compound; symmetry; case; method; remark; highest zone-center phonon frequency [cm⁻¹]; measured
intermetallic NbAl2; I4/mmm; at 9 GPa; PET-OMAD-S (machine-learned potential); without LO-TO splitting; 352; -
In2NP; P3m1; -; DFT-r2SCAN; without LO-TO splitting; 496; -
HfNb4C2N3; R-3m; -; PET-MAD-S 1.6 (machine-learned potential); without LO-TO splitting; 620; -
KO3Br; R3m; -; r2SCAN+D3(BJ); without LO-TO splitting; 802; -
ordered Sc0.5Ga0.5N; P-4m2; -; DFT-PBEsol; without LO-TO splitting; 640; -
MoSSe; -; 2D sheet; DFT-PBE; without LO-TO splitting; 429; -
Cu3TeS3Cl; R3m; +1% biaxial strain in the (11-20) plane; DFT-PBE; without LO-TO splitting; 330; unstrained Cu3TeS3Cl (R3m): highest zone-centre phonon = 359 cm⁻¹ (powder, Raman)
silver aluminum gold antimonide Ag3Al3AuSb; Pmm2; -; PET-OMAD-S (machine-learned potential); without LO-TO splitting; 253; -